DFT results

crystal; space group; case; lab value; theory; remark; result
Ge₃Ga₂Te₆; R3m; +1% (0001) biaxial strain; -; vdW-DF-cx; -; "electronic DOS in a window of about ±0.4 eV centered on the Fermi energy 0.326 states/eV per atom; strain energy 1.695 meV atom⁻¹; mean in-plane stress σ∥ (positive = tensile) 0.931 GPa"
spinel ZnCr₂O₄; -; +1.2% (001) biaxial strain; unstrained ZnCr2O4 (Fd-3m): volume = 10.32 Å³/atom (298 K, diffraction); rigid-ion Morse (force field); not the ground state; volume per atom 10.5 Å3/atom